Task: estimate the DFT-HSE06 result for Cr4Zn (space group I4/m, #87).
Answer: lowest optical phonon frequency at Γ (imaginary shown as negative) 161.5 cm-1

Q: What does r²SCAN+D3(BJ) give for Ta6Te3S (space group Amm2, #38) (under uniaxial strain of -3% in the [010] direction)?
A: The unit cell dimension a is 4.851 Å, the b lattice parameter is 4.681 Å, the unit-cell edge length c is 18.63 Å, the ρ_calc is 11.78 g/cm3, the mean nearest-neighbour distance is 2.712 Å and the shortest S–X distance (X in the first shell) is 2.530 Å.

Task: estimate the MACE-MPA-0 (machine-learned potential) result for BaSrHfPtO6 (space group Cm, #8).
Answer: enthalpy of formation -2.59 eV per atom

Task: estimate the r²SCAN+rVV10 result for PtAg (space group R-3m) (on the lattice of PtPd).
Answer: electronic DOS in a window of about ±0.2 eV centered on the Fermi energy 0.345 states/eV per atom and average band velocity magnitude at EF 9.379 10⁵ m/s

Task: estimate the PET-OMAD-S (machine-learned potential) result for ZnHgS2 (space group Pmn21).
Answer: lowest optical phonon frequency at Γ (imaginary shown as negative) 17.36 cm-1

Task: estimate the rMS-RPBEl result for rhombohedral nickel(III) fluoride (space group R-3c, #167).
Answer: V/N 11.7 Å³ per atom

Q: What does DFT-HSE06 give for Al3PAsSb (space group P3m1, #156) ((11-20) plane strained biaxially by +0.8%)?
A: The calculated band gap Eg is 1.06 eV.

Q: What does r²SCAN+rVV10 give for Zn6STe5 (space group C222, #21)?
A: The hole effective mass mh* harmonically averaged over directions is 0.249 mₑ.

Task: estimate the DFT-PBEsol result for SrPt2Hg3 (space group P6/mmm, #191) (strained +3.38% in shear between [0001] and [11-20]).
Answer: electronic DOS in a window of about ±0.2 eV centered on the Fermi energy 0.408 states/eV per atom, strain energy 2.938 meV/atom and tangential stress 1.252 GPa

Q: What does DFT (LDA) give for TaNO (space group I41md, #109) ((001) plane strained biaxially by -0.75%)?
A: The orientationally averaged electronic relative permittivity εr,∞ is 7.632, the directionally averaged long-wavelength refractive index is 2.763 and the signed birefringence (nε − nω) is -0.119.

Q: What does PET-OMat-S (machine-learned potential) give for RbNaCdS2 (space group I-4m2, #119)?
A: The enthalpy of formation is -0.93 eV per atom.

Task: estimate the DFT-PBEsol result for Cu2ZnGeTe4 (space group I-4, #82) (remark: without LO-TO splitting).
Answer: highest phonon wavenumber at q = 0 (without LO–TO splitting) 211 cm-1

Q: What does DFT-PBEsol give for ZrAgSi (space group P-6m2, #187)?
A: The lowest optical phonon frequency at Γ (imaginary shown as negative) is 105.0 cm-1.

Task: estimate the WC result for VPd2Cu (space group I4/mmm).
Answer: total magnetic moment per atom 0.00 μ_B/atom

Q: What does DFT-HSE06 give for TiVSi2C4 (space group Pm)?
A: The calculated band gap Eg is 0.00 eV.

Task: estimate the PET-MAD-S 1.6 (machine-learned potential) result for Cd3HgS2Se2 (space group R3m) (+1% biaxial strain in the (10-10) plane).
Answer: lowest optical phonon frequency at Γ (imaginary shown as negative) 22.20 cm-1

Q: What does DFT-PBEsol give for Sc2PdAl6 (space group P-3m1, #164)?
A: The calculated band gap Eg is 0.00 eV.

Q: What does DFT-PBEsol give for Cu2InGaO4 (space group Pmma, #51)?
A: The elastic-constant Debye temperature TD is 398.6 K.

Task: estimate the GFN1-xTB (tight binding) result for WSSe (space group R3m) (remark: doubtful: it relaxed to a cell whose proportions differ from the given one's by over 8%).
Answer: V/N 17.5 Å³ per atom

Task: estimate the DFT-PBEsol result for CdSiN2 (space group I-42d) (-1.2% biaxial strain in the (001) plane) (remark: without LO-TO splitting).
Answer: highest phonon wavenumber at q = 0 (without LO–TO splitting) 903 cm-1

Task: estimate the AM05 result for LaNiBi (space group F-43m, #216).
Answer: lowest optical phonon frequency at Γ (imaginary shown as negative) 120.2 cm-1 and signed birefringence (nε − nω) 0.000

Q: What does DFT-r2SCAN give for PtAu2 (space group P-3m1, #164)?
A: The unit cell dimension a is 2.860 Å, the unit-cell edge length c is 7.058 Å, the ρ_calc is 19.56 g/cm3 and the mean nearest-neighbour distance is 2.858 Å.

Q: What does DFT-r2SCAN give for Hf2TaVS4Se4 (space group C2/m, #12)?
A: The electronic DOS in a window of about ±0.4 eV centered on the Fermi energy is 0.237 states/eV per atom, the degree of spin polarisation around EF is 71.74 % and the largest local spin magnetic moment μ_spin is 1.795 Bohr magnetons.

Task: estimate the DFT (LDA) result for Ba2YO4 (space group I4/mmm, #139).
Answer: electronic DOS in a window of about ±0.2 eV centered on the Fermi energy 1.106 states/eV per atom

Q: What does DFT (LDA) give for BaMg4Ge2Si (space group P4/mmm)?
A: The electronic DOS in a window of about ±0.2 eV centered on the Fermi energy is 0.198 states/eV per atom.

Q: What does DFT-r2SCAN give for MgAg2TiS4 (space group I-42m, #121) (remark: without LO-TO splitting)?
A: The highest phonon wavenumber at q = 0 (without LO–TO splitting) is 409 cm-1.

Task: estimate the DFT-PBEsol result for AgScZr2 (space group Pmm2).
Answer: lowest optical phonon frequency at Γ (imaginary shown as negative) 97.78 cm-1, 300 K lattice-scattering resistivity in the basal plane 52.98 micro-ohm cm, phonon resistivity ρph parallel to c at room temperature 66.77 micro-ohm cm, electron-phonon coupling constant λ 0.680 and electron MFP at room temperature 2.755 nm

Task: estimate the MACE-MPA-0 (machine-learned potential) result for MgHf3N4 (space group Pm-3m, #221).
Answer: lowest optical phonon frequency at Γ (imaginary shown as negative) 102.7 cm-1

Task: estimate the PET-MAD-S 1.6 (machine-learned potential) result for Ge2N2O (space group Cmc21, #36).
Answer: V/N 13.8 Å³ per atom
When it is measured, the volume is 13.68 Å³/atom (diffraction).

Task: estimate the DFT-PBEsol result for Nb6Mo3W (space group Amm2, #38).
Answer: V/N 16.6 Å³ per atom

Q: What does DFT-r2SCAN give for Ag2Al2TeSe3 (space group C2, #5)?
A: The electron effective mass is 0.16 mₑ.

Task: estimate the MS0 result for Sc2SiTe (space group R3m, #160).
Answer: electronic DOS in a window of about ±0.2 eV centered on the Fermi energy 0.199 states/eV per atom and average band velocity magnitude at EF 4.355 10⁵ m/s